Calculated properties

Compound, Space group, System, expt., Method, Remark, Result
Ni2O7Sc2, "Fd-3m, cubic", "Co_Ni, 1 in every 8 substituted", -, r2SCAN+rVV10, -, calculated widest DOS gap near the Fermi level EF 0.626 eV; calculated energy gap between occupied and unoccupied states 0.626 eV
Ge2LaMgRh(100) slab, "I-4m2, tetragonal", 8.3 Å thick film, -, optB88-vdW, -, density of states within about 0.2 eV of the Fermi energy 0.610 states/eV per atom
ordered InAs0.2Sb0.8, "R-3m, rhombohedral", -, -, PET-OMAD-S (machine-learned potential), -, elastic stiffness coefficient c44 33.34 GPa; VRH Poisson's ratio 0.358; vL (polycrystal) 3.283 km s⁻¹; transverse acoustic velocity vT in polycrystalline form 1.543 km s⁻¹; Debye temperature from elastic constants 173.6 K
RuRhAl2, Fm-3m, "(110) surface, 6.3 Å film", -, hybrid DFT (HSE06), -, calculated bandgap 0.00 eV
lithium aluminium hydride(001) slab, "I41/a, tetragonal", 7.8 Å thick film, -, hybrid DFT (HSE06), -, calculated bandgap 5.45 eV
ordered Mg0.25Zn0.75O(110) slab, "Cmcm, orthorhombic", 11.0 Å thick film, "Mg0.25Zn0.75O (alloy, wurtzite, P63mc): band gap = 3.8 eV (film, 300 K, optical absorption)", DFT-PBEsol, -, "calculated direct gap Eg,dir 1.473 eV"
Sc3Pd2NiSn3, P31m, "Sb substituting for Sn, 1 in 9", -, DFT (LDA), -, density of states within about 0.4 eV of the Fermi energy 0.434 states/eV per atom
Mo5Nb, "C2/m, monoclinic", -, -, DFT-PBEsol, -, density of states within about 0.4 eV of the Fermi energy 0.588 states/eV per atom
Al2GaP2Sb, "Imm2, orthorhombic", "Sn_Sb, 1 in every 5 substituted", -, DFT (LDA), doubtful: it includes the strain energy of another functional's geometry, substitutional energy 1.03 eV
ordered CoGa0.75Al0.25(110) slab, "P4/mmm, tetragonal", 6.0 Å thick film, -, HISS, -, work function Φ 4.66 eV
Al2As3Ga2P, "Amm2, orthorhombic", "v_As^{0} (site 1 of 2), calculated in a cell of 32 atoms", -, DFT (r2SCAN), -, calculated widest DOS gap near the Fermi level EF 0.238 eV; calculated energy gap between occupied and unoccupied states 0.000 eV
BiSn2Zn(11-20) slab, "R3m, rhombohedral", 8.7 Å thick film, -, TASK, doubtful, density of states within about 0.2 eV of the Fermi energy 0.378 states/eV per atom
Al3As3In2P2, "Imm2, orthorhombic", -, -, DFT-PBEsol, -, electron effective mass 0.13 m0
InNb2Ru3, "P4/mmm, tetragonal", "Nb_In^{0}, 24-atom host supercell, chemical potentials taken from the elemental phases", -, DFT (r2SCAN), -, energy of formation 0.61 eV
MgPtRhSc(110) slab, "F-43m, cubic", 4.5 Å thick film, -, DFT (r2SCAN), -, surface energy 1.49 J/m²
BiLuO3(100) slab, "Pnma, orthorhombic", 12.2 Å thick film, -, HISS+SOC, -, CBM depth below vacuum 2.90 eV